Simulation summary

Calculations on cubic TiAu2Al (Fm-3m, #225) with DFT (PBEsol) yield a Voigt-Reuss-Hill Poisson ratio ν_VRH of 0.410.

With DFT (PBEsol), we obtain for cubic TaWNbRu (F-43m, #216) a Voigt-Reuss-Hill Poisson ratio ν_VRH of 0.302, a polycrystalline longitudinal sound velocity of 5.391 km s⁻¹, a polycrystalline transverse sound velocity of 2.870 km s⁻¹ and a Debye temperature ΘD from the average sound velocity of 380.1 K.

Calculations on cubic Ca3GaO (Pm-3m, #221) with r2SCAN meta-GGA yield a Voigt-Reuss-Hill Poisson ratio ν_VRH of 0.334.

Calculations on cubic ScZn2 (Fd-3m, #227) with DFT (PBEsol) yield a Voigt-Reuss-Hill Poisson ratio ν_VRH of 0.265, a polycrystalline longitudinal sound velocity of 5.194 km s⁻¹, a polycrystalline transverse sound velocity of 2.937 km s⁻¹ and a Debye temperature ΘD from the average sound velocity of 384.2 K.

Calculations on orthorhombic La2RuC (Immm, #71) with DFT (PBEsol) yield a Voigt-Reuss-Hill Poisson ratio ν_VRH of 0.310, a polycrystalline longitudinal sound velocity of 3.382 km s⁻¹, a polycrystalline transverse sound velocity of 1.773 km s⁻¹ and a Debye temperature ΘD from the average sound velocity of 200.4 K.

With r2SCAN meta-GGA, we obtain for orthorhombic Ag2InSn (Amm2, #38) a Voigt-Reuss-Hill Poisson ratio ν_VRH of 0.390, a polycrystalline longitudinal sound velocity of 3.158 km s⁻¹, a polycrystalline transverse sound velocity of 1.342 km s⁻¹ and a Debye temperature ΘD from the average sound velocity of 162.1 K.

With DFT-LDA, we obtain for cubic zinc metasilicate (ZnSiO3) (Pm-3m, #221) a Voigt-Reuss-Hill Poisson ratio ν_VRH of 0.301, a polycrystalline longitudinal sound velocity of 8.831 km s⁻¹, a polycrystalline transverse sound velocity of 4.707 km s⁻¹ and a Debye temperature ΘD from the average sound velocity of 768.7 K.

With PBEsol+D3, we obtain for Cs2SrCdCl6 (Fm-3m) a Voigt-Reuss-Hill Poisson ratio ν_VRH of 0.303, a polycrystalline longitudinal sound velocity of 3.819 km s⁻¹, a polycrystalline transverse sound velocity of 2.030 km s⁻¹ and a Debye temperature ΘD from the average sound velocity of 215.0 K.

With DFT (PBEsol), we obtain for cubic BaRaCaSeO6 (F-43m, #216) a Voigt-Reuss-Hill Poisson ratio ν_VRH of 0.254, a polycrystalline longitudinal sound velocity of 5.587 km s⁻¹, a polycrystalline transverse sound velocity of 3.210 km s⁻¹ and a Debye temperature ΘD from the average sound velocity of 441.1 K.

Calculations on rock-salt ScAs (Fm-3m) with r2SCAN meta-GGA yield a Voigt-Reuss-Hill Poisson ratio ν_VRH of 0.229, a polycrystalline longitudinal sound velocity of 5.966 km s⁻¹, a polycrystalline transverse sound velocity of 3.538 km s⁻¹ and a Debye temperature ΘD from the average sound velocity of 425.4 K.

With DFT (PBEsol), we obtain for cubic ScCo3C (Pm-3m, #221) a Voigt-Reuss-Hill Poisson ratio ν_VRH of 0.300, a polycrystalline longitudinal sound velocity of 7.218 km s⁻¹, a polycrystalline transverse sound velocity of 3.861 km s⁻¹ and a Debye temperature ΘD from the average sound velocity of 583.7 K.

Calculations on cubic HfNb3CN3 (Pm-3m, #221) with r2SCAN meta-GGA yield a Voigt-Reuss-Hill Poisson ratio ν_VRH of 0.276, a polycrystalline longitudinal sound velocity of 7.441 km s⁻¹, a polycrystalline transverse sound velocity of 4.137 km s⁻¹ and a Debye temperature ΘD from the average sound velocity of 615.9 K.

Calculations on cubic BaSrSn (F-43m, #216) with DFT (PBEsol) yield a Voigt-Reuss-Hill Poisson ratio ν_VRH of 0.290, a polycrystalline longitudinal sound velocity of 3.062 km s⁻¹, a polycrystalline transverse sound velocity of 1.666 km s⁻¹ and a Debye temperature ΘD from the average sound velocity of 156.1 K.

Calculations on Nb2CrRu (Fm-3m) with r2SCAN meta-GGA yield a Voigt-Reuss-Hill Poisson ratio ν_VRH of 0.321, a polycrystalline longitudinal sound velocity of 6.331 km s⁻¹, a polycrystalline transverse sound velocity of 3.248 km s⁻¹ and a Debye temperature ΘD from the average sound velocity of 436.8 K.

With DFT (PBEsol), we obtain for cubic HfTa3CN3 (Pm-3m, #221) a Voigt-Reuss-Hill Poisson ratio ν_VRH of 0.281, a polycrystalline longitudinal sound velocity of 6.160 km s⁻¹, a polycrystalline transverse sound velocity of 3.398 km s⁻¹ and a Debye temperature ΘD from the average sound velocity of 510.1 K.

With DFT (PBEsol), we obtain for CsIF6 (R-3) (remark: doubtful: two programs disagree under PBEsol) a Voigt-Reuss-Hill Poisson ratio ν_VRH of 0.240 and a polycrystalline longitudinal sound velocity of 2.020 km s⁻¹.

Calculations on ScAu5 (F-43m) with DFT (PBEsol) yield a Voigt-Reuss-Hill Poisson ratio ν_VRH of 0.381, a polycrystalline longitudinal sound velocity of 3.603 km s⁻¹, a polycrystalline transverse sound velocity of 1.583 km s⁻¹ and a Debye temperature ΘD from the average sound velocity of 201.8 K.

Calculations on rock-salt zirconium mononitride with PET-OMAD-S (machine-learned potential) yield a Voigt-Reuss-Hill Poisson ratio ν_VRH of 0.265, a polycrystalline longitudinal sound velocity of 7.513 km s⁻¹, a polycrystalline transverse sound velocity of 4.251 km s⁻¹ and a Debye temperature ΘD from the average sound velocity of 618.7 K. Experimentally, ZrN (Fm-3m) has a Poisson's ratio of 0.22 (sound velocity) and a Debye temperature of 515 K (B1, calorimetric, computed per mole of metal atoms, not per mole of all atoms, low-temperature specific heat).

With DFT (PBEsol), we obtain for WMoSi2 (Imm2) a Voigt-Reuss-Hill Poisson ratio ν_VRH of 0.285, a polycrystalline longitudinal sound velocity of 6.235 km s⁻¹, a polycrystalline transverse sound velocity of 3.419 km s⁻¹ and a Debye temperature ΘD from the average sound velocity of 464.3 K.

Calculations on orthorhombic NaAgSe (Cmme, #67) with DFT (PBEsol) (remark: doubtful) yield a Voigt-Reuss-Hill Poisson ratio ν_VRH of 0.390, a polycrystalline longitudinal sound velocity of 2.744 km s⁻¹, a polycrystalline transverse sound velocity of 1.165 km s⁻¹ and a Debye temperature ΘD from the average sound velocity of 131.5 K.

With DFT (PBEsol), we obtain for cubic Ir7In (Fm-3m, #225) a Voigt-Reuss-Hill Poisson ratio ν_VRH of 0.266, a polycrystalline longitudinal sound velocity of 5.290 km s⁻¹, a polycrystalline transverse sound velocity of 2.988 km s⁻¹ and a Debye temperature ΘD from the average sound velocity of 405.2 K.

With DFT (PBEsol), we obtain for cubic In3TaS4 (I-43m, #217) a Voigt-Reuss-Hill Poisson ratio ν_VRH of 0.388.

With DFT (PBEsol), we obtain for V3CrRu4 (Im-3m) a Voigt-Reuss-Hill Poisson ratio ν_VRH of 0.331, a polycrystalline longitudinal sound velocity of 6.455 km s⁻¹, a polycrystalline transverse sound velocity of 3.248 km s⁻¹ and a Debye temperature ΘD from the average sound velocity of 460.2 K.

With HSE06 hybrid DFT, we obtain for YAu5 (F-43m) a Voigt-Reuss-Hill Poisson ratio ν_VRH of 0.436, a polycrystalline longitudinal sound velocity of 3.122 km s⁻¹, a polycrystalline transverse sound velocity of 1.052 km s⁻¹ and a Debye temperature ΘD from the average sound velocity of 132.4 K.

Calculations on L12 LaPb3 (Pm-3m, #221) with r2SCAN meta-GGA yield a Voigt-Reuss-Hill Poisson ratio ν_VRH of 0.305, a polycrystalline longitudinal sound velocity of 2.836 km s⁻¹, a polycrystalline transverse sound velocity of 1.502 km s⁻¹ and a Debye temperature ΘD from the average sound velocity of 160.4 K.

With DFT (PBEsol), we obtain for MgHf3N4 (Pm-3m) a Voigt-Reuss-Hill Poisson ratio ν_VRH of 0.206, a polycrystalline longitudinal sound velocity of 6.747 km s⁻¹, a polycrystalline transverse sound velocity of 4.105 km s⁻¹ and a Debye temperature ΘD from the average sound velocity of 606.0 K.

With DFT (PBEsol), we obtain for orthorhombic HfTi2N (Cmmm, #65) a Voigt-Reuss-Hill Poisson ratio ν_VRH of 0.242, a polycrystalline longitudinal sound velocity of 5.887 km s⁻¹, a polycrystalline transverse sound velocity of 3.434 km s⁻¹ and a Debye temperature ΘD from the average sound velocity of 465.4 K.

With BEEF-vdW, we obtain for TaIr7 (Fm-3m) a Voigt-Reuss-Hill Poisson ratio ν_VRH of 0.242, a polycrystalline longitudinal sound velocity of 5.231 km s⁻¹, a polycrystalline transverse sound velocity of 3.052 km s⁻¹ and a Debye temperature ΘD from the average sound velocity of 409.2 K.

With HISS, we obtain for cubic RhAgCu4 (F-43m, #216) a Voigt-Reuss-Hill Poisson ratio ν_VRH of 0.327, a polycrystalline longitudinal sound velocity of 4.645 km s⁻¹, a polycrystalline transverse sound velocity of 2.357 km s⁻¹ and a Debye temperature ΘD from the average sound velocity of 333.6 K.